Experimentally, MgTe (P63mc) has a volume of 33.00 Å³/atom (diffraction). Calculations on orthorhombic MgTe (Pnma) with rev-vdW-DF2 yield an atomic volume of 34 Å^3/atom. Calculations on monoclinic Y2O2(O2) (C2/m) with hybrid DFT (HSE06) yield a calculated bandgap of 5.0 eV.